DFT results

[r2SCAN] rutile TiO2 in P4_2/mnm, No. 136, (110) surface, outermost layer O, subsurface Ti2O2, from the bulk band edges: IP = 7.5 eV [experiment: ionisation energy = 7.67 eV (single crystal, (110) face, UPS work function plus XPS valence-band edge)]
[HSE06] Ba3 S2 Te1 in P-3m1, No. 164, (10-11) surface, outermost layer half a layer of Ba, subsurface S, Ba and Te, from the bulk band edges: IP = 4.1 eV
[r2SCAN+rVV10] Lu1 Rb1 S2 in R-3m, No. 166, (10-14) surface, outermost layer S, subsurface RbLu, from the bulk band edges: IP = 4.8 eV
[HSE06] Mg2NF in I41/amd, (001) surface, ending in Mg over NF, from the bulk band edges: IP = 4.7 eV
[HSE06] Cu2 O4 W1 in P-1, No. 2, (001) surface, outermost layer half a layer of Cu, subsurface CuO, from the bulk band edges: IP = 6.0 eV
[r2SCAN+U] alpha-MnSO4, (001) surface, outermost layer half a layer of Mn, subsurface O, from the bulk band edges: IP = 5.9 eV
[HSE06] Ba3 O8 Ta2 in R-3m, No. 166, (01-15) surface, outermost layer O, subsurface 2 O, from the bulk band edges: IP = 7.2 eV
[r2SCAN] Pd2 S4 U1 in I4_1/a, No. 88, (001) surface, outermost layer half a layer of Pd, subsurface 2 S, from the bulk band edges: IP = 6.1 eV